Q: What does B3LYP give for Hg3Tl2S4 (space group C2/c) (remark: it relaxed far from the starting structure)?
A: The volume per atom is 34.5 Å^3/atom.
In experiments on it, the volume is 25.07 Å³/atom (293 K, diffraction).

Task: estimate the HSE06+D3 result for Bi4O9B2 (space group P21/c).
Answer: volume per atom 13.2 Å^3/atom
As measured, it has a volume of 13.55 Å³/atom (diffraction).

Task: estimate the optB88-vdW result for LBO (LiB3O5).
Answer: volume per atom 9.0 Å^3/atom
Experiment gives it a volume of 9.06 Å³/atom (298 K, diffraction).

Task: estimate the B3LYP result for Tl2Cd2(SO4)3 (space group P213).
Answer: volume per atom 15.8 Å^3/atom
When it is measured, the volume is 14.89 Å³/atom (295 K, diffraction).

Task: estimate the r²SCAN0 result for Th3P4-type Nd3Te4.
Answer: volume per atom 30.9 Å^3/atom
In experiments on it, the volume is 29.95 Å³/atom (diffraction).

Q: What does r²SCAN0 give for Cs3As (space group P63cm)?
A: The volume per atom is 47.4 Å^3/atom.
In the lab, it shows a volume of 46.77 Å³/atom (293 K, diffraction).

Q: What does PBE+D3 give for half-Heusler BiPdLa?
A: The volume per atom is 26.9 Å^3/atom.

Q: What does revPBE+D3 give for FeB-type TiSi (space group Pnma)?
A: The volume per atom is 14.0 Å^3/atom.

Q: What does PET-OMat (a learned potential that was trained on PBE), at its own relaxed structure and not DFT's give for Pt2B (space group P63/mmc)?
A: The volume per atom is 13.0 Å^3/atom.

Task: estimate the HSE06 result for face-centered cubic Ir.
Answer: volume per atom 14.0 Å^3/atom
As measured, it has a volume of 14.15 Å³/atom (diffraction).

Task: estimate the r²SCAN0 result for ZrCuRbSe3 (space group Cmcm).
Answer: volume per atom 25.4 Å^3/atom

Q: What does PBEsol give for Heusler AlTaNi2?
A: The volume per atom is 13.0 Å^3/atom.

Task: estimate the PBE+D3 result for CdSr2Ge2OS6 (space group P-421m).
Answer: volume per atom 23.8 Å^3/atom

Task: estimate the LAK result for tetragonal Mn2B (space group I4/mcm).
Answer: volume per atom 10.4 Å^3/atom
In experiments on it, the volume is 9.29 Å³/atom (diffraction).

Task: estimate the AM05 result for Cu2SnS3 (space group Cc).
Answer: volume per atom 19.7 Å^3/atom
When Cu2SnS3 (Cc) is measured, the volume is 20.11 Å³/atom (diffraction).

Task: estimate the B3LYP result for Cs3Sb2Br9 (space group P-3m1).
Answer: volume per atom 43.3 Å^3/atom
Experimentally, it has a volume of 37.80 Å³/atom (diffraction).

Q: What does BLYP give for benitoite-type TiBaSi3O9?
A: The volume per atom is 14.1 Å^3/atom.
Experiment gives TiBaSi3O9 (P-6c2) a volume of 13.31 Å³/atom (diffraction).

Task: estimate the r2SCAN result for Li6Rb5B11O22 (space group C2).
Answer: volume per atom 12.4 Å^3/atom
When it is measured, the volume is 12.34 Å³/atom (153 K, diffraction).

Task: estimate the r²SCAN0 result for PrH2 (space group Fm-3m).
Answer: volume per atom 14.3 Å^3/atom
As measured, it has a volume of 13.80 Å³/atom (diffraction).

Q: What does revPBE+D3 give for Cu2Y (space group Imma)?
A: The volume per atom is 16.8 Å^3/atom.
Measurements on it find a volume of 18.07 Å³/atom (diffraction).

Task: estimate the PBE+D3 result for V4Ba3O13 (space group C2/c).
Answer: volume per atom 16.9 Å^3/atom
When V4Ba3O13 (C2/c) is measured, the volume is 16.68 Å³/atom (diffraction).

Task: estimate the r²SCANh result for thenardite (Na2SO4) (space group Fddd).
Answer: volume per atom 12.4 Å^3/atom
In experiments on it, the volume is 12.67 Å³/atom (diffraction).

Q: What does vdW-DF3-opt2 give for cubic BaSnO3 (space group Pm-3m)?
A: The volume per atom is 14.2 Å^3/atom.
As measured, it has a volume of 13.87 Å³/atom (diffraction).

Task: estimate the r²SCAN+rVV10 result for AuBe5-type Ni5Zr (space group F-43m).
Answer: volume per atom 12.1 Å^3/atom